hybrid DFT (HSE06) predicts that rhombohedral ordered PbZr0.5Hf0.5O3 (R3m, #160) has a calculated band gap of 4.2 eV.
DFT (PBEsol) predicts that monoclinic AlC3Ga2Zr6 (C2/m, #12) has a formation energy of -0.8 eV/atom.
LAK predicts that monoclinic ordered CdSiP0.5Sb1.5 (C2, #5) (remark: doubtful: it includes the strain energy of another functional's geometry) has a formation energy of 0.0 eV/atom.
PET-OMAD-S (machine-learned potential) gives rhombohedral Co3PtSi4 (R3, #146) a shear modulus (Hill average) of 82.59 GPa, a Young's modulus (Hill average) of 220.6 GPa, an elastic constant C11 of 332.5 GPa, an elastic constant C12 of 167.1 GPa, an elastic constant C13 of 161.6 GPa and an elastic constant C33 of 363.5 GPa.
r²SCAN+D3(BJ)-ATM gives Mg2TaN3 (C2/m) a mean electronic relative permittivity of 7.299 and a long-wavelength refractive index (mean over directions) of 2.702.
DFT (r2SCAN) predicts that tetragonal Mo2Ni (I4/mcm, #140) has a volume of 14 Å³/atom.
DFT (r2SCAN) gives tetragonal CoCu10Ni (I4/mmm, #139) (on the lattice of Ir10CoNi) (remark: doubtful: the result may have an error that comes from the set-up or the analysis) a lowest optical phonon at the zone centre (negative if imaginary) of -212.6 cm⁻¹.
optB88-vdW predicts that La2O2Se (P-3m1) (at 1 GPa) has a volume of 21 Å³/atom. In the lab, La2O2Se (P-3m1) at ambient pressure shows a volume of 20.44 Å³/atom (diffraction).
DFT (LDA) predicts that tetragonal CuInNSc2 (P4/mmm, #123) has a density of states within about 0.2 eV of the Fermi level of 0.496 states/eV per atom.
DFT (r2SCAN) gives rhombohedral AuS2Sc (R-3m, #166) (remark: doubtful) a mean electron effective mass of 0.41 m_e.
hybrid DFT (HSE06) gives InAl4PAs4 (R3m) (-1.5% uniaxial strain along [0001]) a calculated band gap of 1.5 eV.
PET-OMAD-S (machine-learned potential) gives β-CoGa a volume of 11 Å³/atom. Experimentally, CoGa (Pm-3m) has a volume of 11.98 Å³/atom (diffraction).
DFT (r2SCAN) predicts that BaTiN2 (P4/nmm) (remark: without LO-TO splitting) has a highest zone-center phonon frequency of 798 cm-1.
DFT (r2SCAN) gives rhombohedral As2CdK4 (R-3m, #166) a mean electron effective mass of 0.26 m_e.
DFT (LDA) gives Nb3VP4 (P3m1) a density of states within about 0.2 eV of the Fermi level of 0.611 states/eV per atom.
HISS gives monoclinic HLaS2 (P21/m, #11) a lowest optical phonon at the zone centre (negative if imaginary) of 71.80 cm⁻¹.
PBE0-1/3+SOC gives tetragonal Bi2BrO4Y (P4/mmm, #123) a calculated smallest direct gap of 3.909 eV.
TPSS predicts that Hf4IrAu (P4/mmm) (+1% uniaxial strain along [001]) has a density of states within about 0.2 eV of the Fermi level of 0.505 states/eV per atom.
r²SCAN+SOC gives kesterite Ag2GeS4Zn (I-4, #82) (remark: doubtful: it includes the strain energy of another functional's geometry) a formation energy of -0.5 eV/atom. Experimentally, Ag2GeS4Zn (phase not stated) has a formation enthalpy of -448.9 kJ/mol (298.15 K, from equilibrium with GeS, Ge and ZnS, extrapolated from about 500 K, EMF of galvanic cells).
PBEsol+DMFT predicts that TiCrN2 (C2/m) has a largest lasting moment of a d shell in the paramagnet of 1.989 μB and a largest instantaneous moment of a d shell of 2.503 μB.
SCAN gives YMoB4 (P6/mmm) a formation energy of -0.5 eV/atom.
DFT (LDA) gives CuAlSe2 (P42/m) a volume of 23 Å³/atom. In the lab, CuAlSe2 (I-42d) shows a volume of 21.54 Å³/atom (diffraction).
DFT (r2SCAN) gives orthorhombic Cd2HgS2Te (Imm2, #44) (+3% biaxial strain in the (010) plane) an energy relative to the unstrained cell of 12.90 meV/atom and a mean in-plane stress, positive in tension of 2.408 GPa.
hybrid DFT (HSE06) gives monoclinic FLaO2Pb (P21/m, #11) a bulk modulus of 42 GPa.
PET-OMat-S (machine-learned potential) predicts that tetragonal Ga3P2Sb (I-4m2, #119) (+2.4% biaxial strain in the (001) plane) has a mean lattice thermal conductivity at 300 K of 18.99 W/(m K), a lattice thermal conductivity across the c axis at 300 K of 22.21 W/(m K) and a mean lattice thermal conductivity at 300 K with a single isotope of each element of 19.52 W/(m K).
MACE-MPA-0 (machine-learned potential) gives tetragonal PdPt2Sn (P4/mmm, #123) a shear modulus (Hill average) of 54.14 GPa, a Young's modulus (Hill average) of 147.8 GPa, a highest zone-centre vibration of the computed cell of 179.9 cm⁻¹, a Poisson's ratio (Hill average) of 0.364, a longitudinal speed of sound in a polycrystal of 4.072 km/s and a transverse speed of sound in a polycrystal of 1.880 km/s.
AM05 gives rhombohedral BeCl6GeK2 (R3, #146) a calculated smallest direct gap of 4.379 eV.
DFT (PBEsol) predicts that tetragonal Mo2PdTi3 (P4/mmm, #123) has a lowest optical phonon at the zone centre (negative if imaginary) of 69.76 cm⁻¹, a resistivity from phonons at 300 K (in the basal plane) of 29.44 μΩ cm, a resistivity from phonons at 300 K (along c) of 52.87 μΩ cm, an electron-phonon coupling constant λ of 0.723 and an electrons' mean free path at 300 K of 2.910 nm.
DFT (r2SCAN) predicts that TiPd2Zn (I4/mmm) has a density of states within about 0.4 eV of the Fermi level of 0.719 states/eV per atom.
DFT (r2SCAN) predicts that cubic rubidium magnesium chloride (Pm-3m, #221) (-0.5% biaxial strain in the (110) plane) has a volume of 25 Å³/atom. Measurements on unstrained RbMgCl3 (P63/mmc) find a volume of 25.54 Å³/atom (diffraction).
WC predicts that hexagonal molybdenum dinitride (P63/mmc, #194) has a volume of 9 Å³/atom.
PET-OMat-S (machine-learned potential) predicts that tetragonal RhSc4Zr (P4/mmm, #123) has a bulk modulus of 71 GPa.